With WC, we obtain for a neutral Mg vacancy (site 1 of 4) in Mg$_2$CdZnO$_4$ (Pm, #6) (32-atom cell) a calculated largest spacing between adjacent energy levels near the Fermi level of 0.960 eV and a calculated energy gap between occupied and unoccupied states of 0.024 eV.

With PBEsol, we obtain for substitutional Sb on the Se site (next to 3 Mg and 1 Zn) in Mg$_2$CdZn$_2$Se$_5$ (Imm2, #44) (5% Sb) a calculated largest spacing between adjacent energy levels near the Fermi level of 0.676 eV and a calculated energy gap between occupied and unoccupied states of 0.244 eV.

Calculations on In$_3$GaP$_4$ (I2$_1$2$_1$2$_1$, #24) with mTASK yield a calculated largest spacing between adjacent energy levels near the Fermi level of 2.180 eV and a calculated energy gap between occupied and unoccupied states of 2.180 eV. In the lab, In0.75Ga0.25P (P63mc) shows a band gap of 1.6 eV (nanostructure, 10 K, photoluminescence assigned to band-to-band emission).

With revPBE0, we obtain for a neutral Mg-on-Zn antisite (site 1 of 4) in MgHgZn4S6 (P3m1) (36-atom cell) a calculated largest spacing between adjacent energy levels near the Fermi level of 2.907 eV and a calculated energy gap between occupied and unoccupied states of 2.907 eV.

Calculations on Cs$_2$MgFeC$_6$N$_6$ (Fm$\bar{3}$m, #225) with HSE06 yield a calculated largest spacing between adjacent energy levels near the Fermi level of 5.835 eV and a calculated energy gap between occupied and unoccupied states of 5.835 eV.

Calculations on substitutional Se on the S site in BSF (Amm2, #38) (1 in 8) with r2SCAN0 yield a calculated largest spacing between adjacent energy levels near the Fermi level of 4.463 eV and a calculated energy gap between occupied and unoccupied states of 4.463 eV.

With HSE06, we obtain for substitutional P on the Bi site in CaMg$_2$AsBi (P3m1, #156) (1 in 9) a calculated largest spacing between adjacent energy levels near the Fermi level of 1.317 eV and a calculated energy gap between occupied and unoccupied states of 1.317 eV.

With r2SCAN, we obtain for a neutral interstitial H atom in LaPbSbO$_6$ (P312, #149) (27-atom cell) a calculated largest spacing between adjacent energy levels near the Fermi level of 1.711 eV and a calculated energy gap between occupied and unoccupied states of 0.092 eV.

Calculations on KCuH$_2$ (C2/m, #12) with PBEsol yield a calculated largest spacing between adjacent energy levels near the Fermi level of 1.149 eV and a calculated energy gap between occupied and unoccupied states of 1.149 eV.

Calculations on substitutional As on the S site (site 2 of 3) in Cd$_5$S$_3$Te$_2$ (Cm, #8) (1 in 9) with HSE06 (remark: doubtful) yield a calculated largest spacing between adjacent energy levels near the Fermi level of 1.006 eV and a largest local magnetic moment (spin contribution) of 0.083 μ_B. Measurements on CdS0.6Te0.4 (alloy) find an optical gap of 1.54 eV (film, direct allowed transition, Tauc plot).

With r2SCAN, we obtain for substitutional Ge on the In site (site 2 of 7) in In$_7$P$_6$As (R3m, #160) (1 in 21) a calculated largest spacing between adjacent energy levels near the Fermi level of 0.329 eV and a calculated energy gap between occupied and unoccupied states of 0.000 eV.

With r2SCAN+rVV10, we obtain for a neutral Pb vacancy in CsPbI$_3$ (caesium lead iodide) (Cmcm, #63) (30-atom cell) (remark: doubtful: the moment doesn't fit the electron count, so bands are partly filled on this k-mesh) a calculated largest spacing between adjacent energy levels near the Fermi level of 2.518 eV and a calculated energy gap between occupied and unoccupied states of 0.000 eV.